Computed values

When monoclinic Cd3AlGaSnO8 [Cm] is calculated with MACE-MPA-0 (machine-learned potential), the bulk modulus is 135 GPa.

We ran GGA-PBE on LaAl2Pb2 [P-3m1] and found that its bulk modulus is 45 GPa.

When FeCo2Pd [P4mm] is calculated with EAM (force field), the bulk modulus is 173 GPa.

When tetragonal ordered Ta0.5Nb0.5Ru [P4/mmm] is calculated with PET-MAD-S 1.6 (machine-learned potential), the bulk modulus is 194 GPa.

We ran PET-MAD-S 1.6 (machine-learned potential) on NbP [I41md] and found that its bulk modulus is 169 GPa. In the lab, it shows a bulk modulus of 207 GPa (synchrotron XRD in a diamond anvil cell).

We ran PET-MAD-S 1.6 (machine-learned potential) on Ti3CN2 [P-3m1] and found that its bulk modulus is 252 GPa.

We ran MACE-MPA-0+D3(BJ) (machine-learned potential) on triclinic Sc8InGaAl2N12 [P-1] and found that its bulk modulus is 218 GPa.

When monoclinic Sn2GeSe6 [C2/m] is calculated with PET-OMat-S+D3(BJ) (machine-learned potential), the bulk modulus is 31 GPa.

When rhombohedral yttrium scandium indium nitride (YScIn2N4) [R3m] is calculated with PET-OMat-S (machine-learned potential), the bulk modulus is 161 GPa.

When monoclinic Zn8Se2Te3S3 [Pm] is calculated with Stillinger-Weber (force field), the bulk modulus is 84 GPa.

When hexagonal Mn2SbBi [P-6m2] is calculated with SevenNet-0 (machine-learned potential), the bulk modulus is 50 GPa.

When tetragonal MnCo4Ni3 intermetallic [P-4m2] is calculated with SevenNet-l3i5 (machine-learned potential), the bulk modulus is 171 GPa.

We ran rigid-ion Morse (force field) on orthorhombic ordered Mg0.8Zn0.2O [Immm] and found that its bulk modulus is 172 GPa.

When tetragonal LaGe2NbO8 [I-4m2] is calculated with GGA-PBEsol, the bulk modulus is 174 GPa.

When orthorhombic titanium tantalum molybdenum silicide (TiTaMo2Si8) [C222] is calculated with PET-OMat-S (machine-learned potential), the bulk modulus is 181 GPa.

We ran PET-OMat-S (machine-learned potential) on rhombohedral ordered In0.2Al0.8Sb [R3m] and found that its bulk modulus is 45 GPa.